Computed values

[Stillinger-Weber (force field)] tetragonal Hg2SSe in P-4m2 (remark: without LO-TO splitting): highest phonon wavenumber at q = 0 (without LO–TO splitting) = 342 1/cm
[MACE-MPA-0 (machine-learned potential)] orthorhombic Al3In3Y2 in Pmmm (remark: without LO-TO splitting): highest phonon wavenumber at q = 0 (without LO–TO splitting) = 212 1/cm
[DFT-PBEsol] tetragonal PdRuAs in P4/nmm (remark: without LO-TO splitting): highest phonon wavenumber at q = 0 (without LO–TO splitting) = 285 1/cm
[rVV10] monoclinic SnHfS3Se in Pm, on the lattice of TiSnS3Se (remark: without LO-TO splitting): highest phonon wavenumber at q = 0 (without LO–TO splitting) = 323 1/cm
[DFT-PBEsol] hexagonal GaZr3 in P63/mmc (remark: without LO-TO splitting): highest phonon wavenumber at q = 0 (without LO–TO splitting) = 227 1/cm
[HSEsol] orthorhombic LuLaO3 (remark: without LO-TO splitting): highest phonon wavenumber at q = 0 (without LO–TO splitting) = 647 1/cm
[hybrid DFT (HSE06)] HgCu4 in I4/m (remark: without LO-TO splitting): highest phonon wavenumber at q = 0 (without LO–TO splitting) = 183 1/cm
[DFT-PBEsol] tetragonal GaZn2AgSe4 in I-42m, -1.2% uniaxial strain along [110] (remark: without LO-TO splitting): highest phonon wavenumber at q = 0 (without LO–TO splitting) = 249 1/cm
[DFT (r2SCAN)] AlN, -1% uniaxial strain along [0001] (remark: without LO-TO splitting): highest phonon wavenumber at q = 0 (without LO–TO splitting) = 747 1/cm [expt.: AlN (F-43m): highest zone-centre phonon = 646 cm⁻¹ (film, infrared spectroscopic ellipsometry)]
[PET-OMAD-S (machine-learned potential)] cubic In2Sc6O in Fm-3m (remark: without LO-TO splitting): highest phonon wavenumber at q = 0 (without LO–TO splitting) = 410 1/cm
[B3LYP] NaGaAs in C2/m, -3% biaxial strain in the (001) plane (remark: without LO-TO splitting): highest phonon wavenumber at q = 0 (without LO–TO splitting) = 274 1/cm
[DFT-PBEsol] rhombohedral TlPF6 in R-3m (remark: without LO-TO splitting): highest phonon wavenumber at q = 0 (without LO–TO splitting) = 781 1/cm